HSEsol predicts that Bi₂₄HfGeO₄₀ (#195) has a formation energy of -1.3 eV per atom.
PBEsol predicts that a (112̄2)-oriented WCo surface (#194) (no spin) has a work function of 4.8 eV.
r2SCAN gives a (110)-oriented C15 CaPt₂ surface a surface energy of 1.5 J/m².
r2SCAN gives a (111̄)-oriented TiMn₈Ni₉Al₁₈ surface (#12) a work function of 4.7 eV.
r2SCAN predicts that a (011)-oriented Hf₂GaSi surface (#11) has a surface energy of 2.0 J/m².
r2SCAN gives Sc₆Ga₂O (#225) a magnetic moment of 0.4 μB per atom.
r2SCAN0 predicts that cubic magnesium hexafluorozirconate has a computed least direct gap of 10.57 eV, a density of 3.05 g/cm³ and an energy above competing phases of -3 meV/atom.
band alignment in G0W0 (on r2SCAN's bands) gives a (100)-oriented SrCaSn surface (#62) (remark: about 0.9 eV more on a face of like energy) an ionisation energy by G0W0 of 2.72 eV, an electron affinity by G0W0 of 1.96 eV, a barrier for holes from InP by G0W0 at the most stable face of -3.27 eV and a limiting barrier from InP by G0W0 of -3.27 eV.
r2SCAN+rVV10 gives neutral V_{S} in RbNd₂CuS₄ (#63) (S-rich) a formation energy of 4.1 eV.
r2SCAN (on a learned potential's structures, which DFT didn't relax again where its forces were small, with any size correction from that potential's own relaxations) predicts that orthorhombic gadolinium manganite (remark: here with no correction for the supercell's size) has a migration barrier for O by vacancies along the easiest path of 0.85 eV.
r2SCAN predicts that Ca3HgN (Pm-3m) has a formation energy of -0.8 eV per atom.
r2SCAN gives Sc₇TaW₁₂O₄₈ (#1) (remark: the magnetic order is undecided) a largest atomic moment of 0.42 μB and a magnetisation of 0.02 T.
r2SCAN gives Sc₁₁Ga₂₀WO₄₈ (#1) a largest atomic moment of 1.45 μB and a magnetisation of 0.04 T.
r2SCANh gives Ag₂ZnSiSe₄ (#82) a computed band gap of 2.0 eV.
r2SCAN gives TlHfF₅ (#14) a shear modulus of 18 GPa and a Young's modulus of 49 GPa.
HSE06 predicts that Li2ZnSiO4 (Pmn21) has a magnetic moment of 0.0 μB per atom.
r2SCAN predicts that FeCo5Ga6 (Immm) has a density of 9.05 g/cm³, an energy above competing phases of 73 meV/atom, a cohesive energy of 3.92 eV/atom and a states at Fermi level of 0.30 per eV per atom.
r2SCAN predicts that a (101)-oriented NdCoGaH surface (#129) has a work function of 3.9 eV.
r2SCAN+rVV10 predicts that RuMo₂Te₄ (#1) has a formation energy of -0.3 eV per atom.
r2SCAN+rVV10 predicts that Ba₄Zr₃TiO₁₂ (#229) has a density of 6.21 g/cm³, an energy above competing phases of 9 meV/atom and a cohesive energy of 6.91 eV/atom.
an optimally tuned hybrid (PBE-based, with a spin-orbit correction) predicts that Tl2GeTeO6 (R3) has a computed excess of the least direct gap over the band gap, by the optimally tuned hybrid of 0.34 eV.
r2SCAN gives LaRh₃Pb₂ (#191) a magnetic moment of 0.0 μB per atom.
r2SCAN gives silver zinc phosphate (#173) a volume of 13 Å³ per atom. As measured, AgZnPO4 (P21/c) has a volume of 14.08 Å³/atom (296 K, diffraction).
vdW-DF-cx gives CsTlO2 (P63/mmc) a density of 8.50 g/cm³ and an energy above competing phases of -25 meV/atom.
r2SCAN predicts that hcp aluminum has a density of 2.80 g/cm³, an energy above competing phases of 39 meV/atom, a cohesive energy of 3.55 eV/atom and a states at Fermi level of 0.39 per eV per atom. In experiments on Al (Fm-3m), the cohesive energy is 326.4 kJ/mol (enthalpy of atomisation). In experiments on Al (cubic, Fm-3m), the density is 2.7 g/cm³ (293 K).
r2SCAN, against HSE06's band edges predicts that Cuᵢ in Ge₃SiO₈ (#154) has a defect's donor level, below the conduction-band bottom of 0.86 eV and a defect's deepest level, from the nearer band edge of 1.74 eV.
r2SCAN predicts that the (10-10) surface of HfZr3N4 (P-3m1) has a work function of 3.1 eV.
r2SCAN predicts that U₃Fe₆Ge₂ (#229) has a shear modulus of 30 GPa and a Young's modulus of 82 GPa.
LDA predicts that the (001) surface of ZrMoN (P4/nmm) has a surface energy of 1.8 J/m².
r2SCAN+rVV10 predicts that a (011)-oriented BaMg₂S₃ surface (#71) has a surface energy of 0.7 J/m².
r2SCAN gives a (201)-oriented Mg₂Pd₅Cu surface (#55) an adsorption energy of whole H2 in r2SCAN of -0.38 eV.
r2SCANh predicts that Ga26VN27 (Fm-3m) has a formation energy of -0.2 eV per atom.